According to GGA-PBEsol, InAlPSb (No. 156) (lattice fixed to that of InGaPSb) has a calculated E_g of 0.00 eV.

According to GGA-PBEsol, MnRuAs (No. 189) (3 GPa) has a calculated E_g of 0.00 eV.

At the HSE06+D3(BJ) level, β-AgI (P63mc) shows a calculated E_g of 2.54 eV. Experiment gives AgI (P63mc) a band gap of 2.8 eV (wurtzite, 300 K).

At the r²SCAN level, kyanite (Al₂SiO₅) shows a calculated E_g of 6.64 eV. Experiment gives it a band gap of 9.4 eV (kyanite, 300 K, normal-incidence specular reflectance).

At the GGA-PBEsol level, cubic BaSnO3 (Pm-3m) (+1.5% biaxial strain in the (111) plane) shows a calculated E_g of 0.41 eV. Measurements on unstrained BaSnO3 (perovskite, Pm-3m) find a band gap of 3.1 eV.

At the HSE06@PBE level, Ge2HfN4 (Pm) shows a calculated E_g of 2.75 eV.

At the GW (G0W0 from PBE) level, cubic perovskite AgMgF₃ shows a calculated E_g of 5.05 eV.

According to GW (G0W0 from PBE), zinc blende aluminium phosphide (No. 216) (+1.12% [110]/[001] shear strain) has a calculated E_g of 2.22 eV. In experiments on unstrained AlP (F-43m), the band gap is 2.45 eV (300 K).

According to PBE0@PBE, GaAl2N3 (P3m1) (+1% biaxial strain in the (0001) plane) has a calculated E_g of 4.91 eV. In experiments on GaAl2N3 (alloy, P63mc), the band gap is 4.87 eV (film, optical transmittance and reflectance).

According to GGA-PBEsol, ordered Si₃.₅Ge₁.₅C₂ (No. 44) (-1.2% biaxial strain parallel to (001)) has a calculated E_g of 0.00 eV.

At the PBE0 level, HfZrO4 (P-4m2) shows a calculated E_g of 6.67 eV.

At the rev-vdW-DF2 level, Pt7PdGeSi7 (Pm) (-0.75% uniaxial strain along [001]) shows a calculated E_g of 0.00 eV.

According to HSE, O3-NaCoO2 (R-3m) (+3% uniaxial strain along [1-100], other dimensions held) has a calculated E_g of 3.87 eV.

According to LDA, ordered W₀.₅Mo₀.₅Se₂ (No. 187) (+2% biaxial strain parallel to (0001)) has a calculated E_g of 0.70 eV. In experiments on W0.5Mo0.5Se2 (monolayer, P63/mmc), the optical gap is 1.57 eV (monolayer, 300 K, photoluminescence).

At the GGA-PBEsol level, ordered HgS₀.₅Te₀.₅ (No. 156) (uniaxial [0001] strain of -1%) shows a calculated E_g of 0.00 eV.

At the PBE0@PBE level, MgPbAl4O8 (F-43m) (on the lattice of MgCdAl4O8) shows a calculated E_g of 4.09 eV.

At the HSE level, ZrVSe₄ (No. 7) (-3.6% biaxial strain parallel to (001)) shows a calculated E_g of 0.00 eV.

According to revPBE, TaNbTe₅ (No. 6) (8 GPa) has a calculated E_g of 0.00 eV.

At the HSE06@PBE level, CdZn₃S₃Se (No. 160) (-1.5% strain along the [0001] axis, no transverse cell relaxation) shows a calculated E_g of 2.57 eV.

At the r²SCAN+D3(BJ) level, ZrSn₂S₆ (No. 12) shows a calculated E_g of 0.98 eV.

At the GGA-PBE level, HfNb₂C₃ (No. 12) shows a calculated E_g of 0.00 eV.

According to revPBE, rhombohedral double perovskite Ba₂LaIrO₆ ((0001)-plane biaxial strain: +2.4%, cell clamped out of plane) has a calculated E_g of 0.00 eV.

At the HSE06@PBE level, rutile germania (No. 136) (+1.2% biaxial strain parallel to (001)) shows a calculated E_g of 3.30 eV. When unstrained GeO2 (rutile, P42/mnm) is measured, the band gap is 4.68 eV.

According to r²SCAN+rVV10, TiTaNb5N7 (I4mm) (at 8 GPa) has a calculated E_g of 0.00 eV.

According to HSE, KMgBiH₆ (No. 156) has a calculated E_g of 3.41 eV.

At the RPBE level, Ba₂HfPbO₆ (No. 123) (uniaxial [100] strain of +3%) shows a calculated E_g of 0.20 eV.

According to PBE0@PBE, GaAl₅N₆ (No. 8) has a calculated E_g of 5.54 eV.

According to HSE06@PBE, 6H-SiC (P63mc) (started as P63mc (form 2)) has a calculated E_g of 2.93 eV. Experimentally, it has a band gap of 3.02 eV (6H).

At the B3LYP level, ZnSc₂O₄ (No. 227) (-2% biaxial strain parallel to (001)) shows a calculated E_g of 5.23 eV.

According to B3LYP, wolframite nickel(II) tungstate (uniaxial [100] strain of +1%) (remark: not the ground state) has a calculated E_g of 3.48 eV. As measured, NiWO4 (P2/c) has an optical gap of 3.0 eV (from a Tauc plot that assumes an indirect gap, at room temperature, by optical absorption, on a platelet of compacted powder).

According to r²SCAN, Co₂NiAl₆ (No. 164) has a calculated E_g of 0.00 eV.

According to optB86b-vdW, Sr₂ZrTiO₆ (No. 123) has a calculated E_g of 1.82 eV.